{"compound": "Ca4Mn4Sn3Ge", "space_group": "I4mm", "system": "on the lattice of Sr4Mn4Sn3Ge", "method": "DFT-PBEsol", "calculated bandgap energy [eV]": 0.0}
{"compound": "CoMo2NiTi8", "space_group": "#139", "method": "DFT-HSE06", "calculated bandgap energy [eV]": 0.0}
{"compound": "Co4P4S3Se", "space_group": "#146", "system": "-1.2% biaxial strain in the (10-10) plane", "method": "GW (G0W0 from r2SCAN)", "calculated bandgap energy [eV]": 2.0}
{"compound": "Ba3O9SnTi2", "space_group": "#164", "method": "r2SCAN+D3(BJ)-ATM", "calculated bandgap energy [eV]": 2.9}
{"compound": "SrAg2P4", "space_group": "I4/mmm", "system": "on the lattice of SrPd2P4", "method": "DFT-PBEsol", "calculated bandgap energy [eV]": 0.0}
{"compound": "PdAuIn4", "space_group": "P4/mmm", "method": "DFT-HSE06", "calculated bandgap energy [eV]": 0.0}
{"compound": "BiRbSTe", "space_group": "#160", "method": "DD-RSH-CAM", "calculated bandgap energy [eV]": 2.0}
{"compound": "Pb3Si2Sn3", "space_group": "#156", "system": "+1% biaxial strain in the (0001) plane", "method": "DFT-r2SCAN", "calculated bandgap energy [eV]": 0.0}
{"compound": "RuPt", "space_group": "P4/mmm", "method": "PBEsol+DMFT", "calculated bandgap energy [eV]": 0.0}
{"compound": "Al4Pt2Ru", "space_group": "#166", "system": "-1% uniaxial strain along [0001]", "method": "DFT-HSE06", "calculated bandgap energy [eV]": 0.0}
{"compound": "TiHfN2", "space_group": "R-3m", "method": "DFT-HSE06", "calculated bandgap energy [eV]": 0.0}
{"compound": "Cl6SnZr", "space_group": "#148", "method": "DFT-r2SCAN", "calculated bandgap energy [eV]": 2.5}
{"compound": "GaAl2B2Sb5", "space_group": "R3m", "system": "-1.5% uniaxial strain along [0001], other dimensions held", "method": "AM05", "calculated bandgap energy [eV]": 0.0}
{"compound": "C49 titanium disilicide", "system": "+1% biaxial strain in the (100) plane", "method": "DFT-HSE06", "calculated bandgap energy [eV]": 0.0, "expt.": "unstrained TiSi2 (C49, Cmcm): band gap 0 eV (metallic, no gap)"}
{"compound": "ZnP2 (zinc diphosphide)", "space_group": "#33", "method": "DFT-HSE06", "calculated bandgap energy [eV]": 2.2, "expt.": "ZnP2 (P41212): band gap 2.18 eV (single crystal, 293 K)"}
{"compound": "SSr2Te", "space_group": "#123", "system": "on the lattice of Ba2STe", "method": "DFT-HSE06", "calculated bandgap energy [eV]": 3.1}